Simulation summary

Calculations on WO2 (#225) (pressurized to 6 GPa) with WC yield a volume of 9.6 Å^3/atom. Experimentally, WO2 (P21/c) at ambient pressure has a volume of 11.09 Å³/atom (diffraction).